Calculated properties

At the LDA+SOC level, ordered W0.5Mo0.5S1.5Se0.5 [P3m1] (-1.5% uniaxial deformation along [0001]) shows a theoretical electronic band gap of 0.52 eV.
According to PBE, Pb3Ti2SnO9 [Cm] (-1% uniaxial deformation along [001]) has a theoretical electronic band gap of 2.22 eV.
At the PBE0 level, AgP2 [P21/c] ([001]–[010] shear strain: +3%) shows a theoretical electronic band gap of 1.97 eV.
At the HSEsol level, SiGe [Pmma] (+3% biaxial strain in the (010) plane, other dimensions held) shows a theoretical electronic band gap of 0.48 eV. In the lab, Si0.5Ge0.5 (alloy, amorphous) shows an optical gap of 1.43 eV (film, hydrogenated a-Si,Ge:H, about 50 at.% Ge, magnetron sputtered, Tauc plot).
At the TPSS level, YZrS2 [R-3m] (6 GPa) shows a theoretical electronic band gap of 0.00 eV.
At the r2SCAN level, ordered InGa0.5Al0.5Se3 [R3] (-1.5% uniaxial deformation along [11-20]) shows a theoretical electronic band gap of 0.00 eV.
At the PBEsol level, Sc2PBr [P4/mmm] (at 12 GPa) shows a theoretical electronic band gap of 0.00 eV.
At the HSE06@PBE level, BP [R-3m] shows a theoretical electronic band gap of 1.45 eV. Measurements on BP (F-43m) find a band gap of 2.0 eV (300 K).
At the r2SCAN level, WC-type MoN (-2% uniaxial deformation along [1-100]) shows a theoretical electronic band gap of 0.00 eV. Experimentally, unstrained MoN (phase not stated) has a band gap of 0 eV (a metal, no gap).
According to GFN1-xTB (tight binding), AlB6N7 [Fmm2] has a theoretical electronic band gap of 3.31 eV.
According to WC, YScN2 [P4/mmm] ([001]–[110] shear strain: +5.4%) has a theoretical electronic band gap of 0.00 eV.
According to HSE06@PBE, a freestanding sheet of MgBi2Se4 has a theoretical electronic band gap of 1.34 eV.
According to PBE, ordered Si0.125Ge0.875 [Pmm2] ((100) in-plane biaxial strain of -1%) (remark: doubtful: the gap is so narrow that the bands may be crossed or inverted) has a theoretical electronic band gap of 0.05 eV.
At the LDA level, TaRuIrCo [Pmmm] (+0.8% uniaxial strain along [100]) shows a theoretical electronic band gap of 0.00 eV.
According to PBE+U, Rb3YF6 [I4/mmm] has a theoretical electronic band gap of 5.02 eV.
According to HSE06, In5AlSb6 [P3m1] (keeping the Ga5AlSb6 lattice) has a theoretical electronic band gap of 1.21 eV.
According to r2SCAN, Hf9Nb [P-6m2] (10 GPa) has a theoretical electronic band gap of 0.00 eV.
According to PBEsol0, diamond cubic Si [Fd-3m] has a theoretical electronic band gap of 1.76 eV. Measurements on it find a band gap of 1.12 eV (diamond structure).
According to GW (G0W0 from PBE), AlPO4 [I-4] ((001) in-plane biaxial strain of -2.25%) has a theoretical electronic band gap of 9.07 eV. In experiments on unstrained AlPO4 (phase not stated), the optical gap is 8.1 eV.
According to rev-vdW-DF2, ordered Hf0.5Zr0.25Ti0.25Se2 [P-3m1] ((0001) in-plane biaxial strain of +1.2%) (remark: doubtful: the gap is so narrow that the bands may be crossed or inverted) has a theoretical electronic band gap of 0.03 eV.
According to PBE0@PBE, Ge3Si7 [Cm] (+2% biaxial strain in the (100) plane, other dimensions held) has a theoretical electronic band gap of 1.58 eV. Experimentally, Si0.70Ge0.30 (alloy, amorphous) has an optical gap of 1.5 eV (film, hydrogenated amorphous alloy).
At the PBE level, PtCo2Ni [P3m1] (-2.4% uniaxial deformation along [1-100]) shows a theoretical electronic band gap of 0.00 eV.
According to r2SCAN, Ba2CaWO6 [I4/m] ((110) in-plane biaxial strain of -1.5%) has a theoretical electronic band gap of 3.31 eV. Experiment gives unstrained Ba2CaWO6 (I4/m) a band gap of 3.6 eV (powder, diffuse reflectance).
At the PBE level, wurtzite GaAs [P63mc] (on the lattice of AlAs) shows a theoretical electronic band gap of 0.24 eV. Experimentally, unstrained GaAs (F-43m) has a band gap of 1.35 eV (direct).